Simulation summary

Nb2MnCo3 (P63/mmc) by DFT-PBEsol → volume 12 Å³/atom
Al<sub>2</sub>InN<sub>4</sub>Y (Pmmm) by DFT-PBEsol → volume 11 Å³/atom
NiMn (P4/mmm) by DFT-r2SCAN → volume 12 Å³/atom [measured: volume 11.89 Å³/atom (diffraction)]
BaCO<sub>3</sub> (R-3c) by DFT-PBEsol → volume 17 Å³/atom [measured: BaCO3 (Pnma): volume 15.19 Å³/atom (diffraction)]